When paraelectric hexagonal GaYO3 is calculated with r2SCAN, the hole effective mass (harmonic mean over directions) is 1.196 mₑ and the total energy with respect to the Pnma structure is 24.45 meV per atom.
When NiO (R-3m) (+5.4% shear strain between [11-20] and [1-100]) is calculated with PBE, the mean nearest-neighbour distance is 2.063 Å, the shortest Ni–X distance (X in the first shell) is 2.063 Å and the distance from Ni to its farthest first-shell neighbor is 2.129 Å.
Experiment gives BN (F-43m) a volume of 5.91 Å³/atom (diffraction). When w-boron nitride (P6_3mc) is calculated with LDA, the average volume per atom is 5.8 A^3/atom.
When NbTaN2 (Cm) (under uniaxial strain of +2.4% in the [001] direction, other dimensions fixed) is calculated with LDA, the density of states N(E) averaged over approximately EF ± 0.4 eV is 0.135 states/eV per atom and the σ_uniaxial (tensile > 0) is 12.67 GPa.
When CrNb3N4 (Imm2) ((010) biaxial strain, ε = -0.5%) is calculated with CHGNet 0.3.0 (machine-learned potential), the average volume per atom is 10.4 A^3/atom.
We ran MACE-MPA-0 (machine-learned potential) on Pd2Co5Mn (P3m1) (remark: without LO-TO splitting) and found that its ω_max(Γ) is 244 cm^-1.
When Al2InScN4 (P3m1) ((10-10) biaxial strain, ε = -3%) is calculated with CHGNet 0.3.0 (machine-learned potential), the average volume per atom is 12.6 A^3/atom.
We ran PBE+D3(BJ) on TlLuPI (R3m) ((0001) biaxial strain, ε = -3.6%) and found that its lattice constant a is 3.897 Å, its lattice parameter c is 26.06 Å, its crystallographic density Dx is 7.808 g/cm3, its mean nearest-neighbour distance is 2.819 Å, its shortest Lu–X distance (X in the first shell) is 2.633 Å and its distance from Lu to its farthest first-shell neighbor is 2.633 Å.
When Al3AsSb2 (Imm2) ((001) biaxial strain, ε = -3%) is calculated with PBE+D3(BJ), the calculated smallest valence-to-conduction band gap at the same k-point is 1.095 eV.
When ZnHf2 (I4/mmm) is calculated with PBEsol, the density of states N(E) averaged over approximately EF ± 0.2 eV is 0.753 states/eV per atom and the mean Fermi speed is 3.881 10⁵ m/s.
When Al2AsSb (P-4m2) is calculated with PBEsol (remark: doubtful), the total (electronic + ionic) dielectric constant is 13.0.
When InAlN2 (Pmc21) is calculated with PET-OMat-S (machine-learned potential), the ΔHf is -0.68 eV atom⁻¹.
When GaB2N2As (P3m1) is calculated with SevenNet-l3i5 (machine-learned potential), the average volume per atom is 10.3 A^3/atom.
We ran revTPSS on Fe2Ge (P6_3/mmc) (remark: doubtful: it includes the strain energy of another functional's geometry) and found that its ΔHf is -0.13 eV atom⁻¹.
We ran r2SCAN on Ti3Pb2BaO9 (Cmmm) (remark: doubtful) and found that its electron effective mass m* is 0.69 mₑ.
In the lab, unstrained MoN (hexagonal) shows a density of 9.18 g/cm³ (theoretical (full) density). We ran PBEsol on MoN (P63/mmc) (-1.6% biaxial strain in the (0001) plane) and found that its lattice constant a is 2.787 Å, its lattice parameter c is 11.40 Å, its crystallographic density Dx is 9.523 g/cm3, its mean nearest-neighbour distance is 2.134 Å, its shortest N–X distance (X in the first shell) is 2.119 Å and its distance from N to its farthest first-shell neighbor is 2.180 Å.